Computed values

Calculations on Ti substituting for Ba (8-fold site) in Ba3SiO5 in I4/mcm (substitution level 1/12) with r2SCAN+D3(BJ)-ATM+SOC yield an energy of substitution of 2.8 eV. Calculations on Sb substituting for Se (site 3 of 4) in HfZr2TaSe8 in P2/m (1 in 16) with HSE yield a N(E) within ~0.4 eV of EF of 0.207 states/eV per atom. Calculations on Hf3SnS8 in P2/m with rVV10 yield a unit-cell edge length a of 5.870 angstrom, a lattice constant b of 3.681 angstrom and a c-axis lattice parameter of 12.84 angstrom. Calculations on Sc5Pt4Sn in P4/mmm with GGA-PBEsol yield a N(E) within ~0.4 eV of EF of 0.677 states/eV per atom. Calculations on a neutral C vacancy in Ti4AuGaC2 in P-6m2 (32-atom cell, μi = μi(pure element)) with HSE (remark: doubtful: it includes the strain energy of another functional's geometry) yield an energy of formation of 3.2 eV. Calculations on Y substituting for La in LaRh2P2 in Cmme (substitution level 1/6) with r2SCAN+SOC yield a N(E) within ~0.4 eV of EF of 0.488 states/eV per atom. With HSE, we obtain for 2H-BaNiO3 in P63/mmc a computed widest band gap in the vicinity of the Fermi level of 3.340 eV and a computed ε(lowest unoccupied) − ε(highest occupied) of 3.340 eV. With SevenNet-l3i5 (machine-learned potential), we obtain for P substituting for Bi (site 2 of 2) in BaBiO3 in R3 (1 in 8) an energy of substitution of -2.1 eV. In experiments on Sr2LaFe3O9 (P-3c1), the ordered moment is 3.28 μB (for Fe, 5 K, neutron powder diffraction). Calculations on Sr2LaFe3O9 in P-3m1 with SCAN yield a N(E) within ~0.4 eV of EF of 0.223 states/eV per atom, a near-EF spin polarization of -10.88 % and a largest local magnetic moment (spin contribution) of 3.497 μB. With r²SCAN, we obtain for Br substituting for O in Ba2OTe in P4/nmm (1 in 8) a unit-cell edge length a of 5.120 angstrom, a c-axis lattice parameter of 10.19 angstrom, a mean distance between the dopant and its 5 nearest neighbours of 3.081 angstrom and a volumetric strain based on volume per atom of 3.364 %. With r²SCAN, we obtain for Cd substituting for Mg (site 2 of 2) in Mg2Zn5S7 in R3m (substitution level 1/6) an energy of substitution of 1.8 eV. With GGA-PBEsol, we obtain for neutral antisite In on the Cu sublattice in CoCuIn2 in P4/mmm (32-atom simulation cell) a N(E) within ~0.4 eV of EF of 0.470 states/eV per atom, a cell spin magnetic moment of 0.000 μB and a largest local magnetic moment (spin contribution) of 0.713 μB. With r²SCAN, we obtain for the (110) surface of TiIr4Al5 in P4/mmm (6.2 Å film) a surface energy per unit area of 2.2 J m-2. With MACE-MPA-0 (machine-learned potential), we obtain for Ca2Hg2Zn3S7 in Cm a formation enthalpy of -0.9 eV atom⁻¹. With r2SCAN+rVV10, we obtain for the (110) facet of Ti4Co5Ag in P4/mmm (4.2 Å thick) a work function φ of 4.2 eV. With BEEF-vdW, we obtain for Y2ZnGa3 in P3m1 a N(E) within ~0.2 eV of EF of 0.502 states/eV per atom. Calculations on Ta2Ti3C5 in R-3m with GGA-PBEsol yield a N(E) within ~0.4 eV of EF of 0.270 states/eV per atom. Calculations on the (100) facet of HfCoGe in Pnma (9.6 Å thick) with MACE-MPA-0 (machine-learned potential) yield a surface energy per unit area of 2.2 J m-2. Calculations on YWN3 in Ama2 with HSE yield an average volume per atom of 15 A^3/atom. Calculations on a sheet of WMoS3Se in Cm (2-layer slab) with rVV10 yield a cleavage energy of 0.5 J m-2. With DFT-LDA, we obtain for the (100) facet of BaPdP in I41md (10.9 Å thick) (remark: doubtful: it includes the strain energy of another functional's geometry) a surface energy per unit area of 1.0 J m-2. With r2SCAN+SOC, we obtain for the (001) facet of MgIn8 in I4/mmm (4.9 Å thick) a N(E) within ~0.2 eV of EF of 0.627 states/eV per atom. With GGA-PBEsol, we obtain for Ca substituting for Ba (14-fold site) in Ba5SnGe2 in Fmmm (substitution level 1/20) a N(E) within ~0.4 eV of EF of 0.577 states/eV per atom. Calculations on inverse Heusler Fe2CoGe with r2SCAN-L yield a N(E) within ~0.4 eV of EF of 0.540 states/eV per atom, a near-EF spin polarization of 6.05 % and a largest local magnetic moment (spin contribution) of 2.661 μB.